* Cu2Ga2Se3Te (C2): r²SCAN volume 23.1 Å³ per atom
* As4 Ga1 In3 (Pmm2): PET-MAD-S 1.6 (machine-learned potential) volume 27.0 Å³ per atom
* Ga4 Mg4 N3 P1 (I4mm): PET-OMAD-S (machine-learned potential) volume 14.4 Å³ per atom
* Ni2 Pd1 Pt1 Si2 (P4mm), uniaxial strain ε = -1.6% along [001]: MACE-MPA-0 (machine-learned potential) volume 12.8 Å³ per atom
* C2 Hf1 Nb1 (P6̄m2): HSE06 volume 13.8 Å³ per atom
* S2 Se1 Zn3 (P31m): PET-OMat-S (machine-learned potential) volume 21.3 Å³ per atom
* In1 S1 (R3̄m): rev-vdW-DF2 volume 26.8 Å³ per atom; vs expt.: In1 S1 (Pnnm): volume = 23.29 Å³/atom (diffraction)
* Al1 As1 B3 Sb3 (Pm): SevenNet-l3i5 (machine-learned potential) volume 19.4 Å³ per atom
* Ca2HgZnS4 (R3m): vdW-DF2 volume 28.1 Å³ per atom
* Ag1 Cu3 Mg4 Sb4 (P4̄3m): LDA volume 19.5 Å³ per atom
* SnPb3Cl8 (Cm): r²SCAN volume 29.8 Å³ per atom
* Co1 Ir1 Nb1 Ru1 (Pmmm), biaxial ε∥ = -0.8%, (001) plane: HSE06 volume 13.4 Å³ per atom
* Cl6 Li1 Rb2 Tl1 (Fm3̄m): r²SCAN volume 27.2 Å³ per atom
* Al1 F1 Hg1 S1 (P3m1): rVV10 volume 23.6 Å³ per atom
* Ga2 In1 N4 Sc1 (P2/m), uniaxial strain ε = +2% along [001]: PET-MAD-S 1.6+D3(BJ) (machine-learned potential) volume 10.6 Å³ per atom
* Hf1 N2 O1 Ti1 (I4mm), biaxial ε∥ = +0.8%, (110) plane: BLYP+U volume 16.7 Å³ per atom
* I3 In2 Na1 (Immm), biaxial ε∥ = -4.5%, (010) plane: MACE-MPA-0 (machine-learned potential) volume 38.4 Å³ per atom
* LaScO3 (P-6m2): r²SCAN volume 18.6 Å³ per atom; vs expt.: LaScO3 (Pnma): volume = 13.31 Å³/atom (diffraction)
* Co4 Ge4 Nb1 Ta3 (P4̄3m), uniaxial strain ε = -0.5% along [110]: HSE12 volume 14.8 Å³ per atom
* Al7P5Sb2 (R3m): PBEsol volume 22.7 Å³ per atom
* LiCu2BiS4 (I-42m): HSE06 volume 21.1 Å³ per atom
* F (Fmmm), at 2 gigapascals: r²SCAN+D3(BJ) (remark: doubtful) volume 12.4 Å³ per atom
* Rh4Cu (I4/m): PET-MAD-S 1.6 (machine-learned potential) volume 13.3 Å³ per atom
* Bi1 La2 O2 P1 Pd2 (P4mm): r²SCAN volume 19.8 Å³ per atom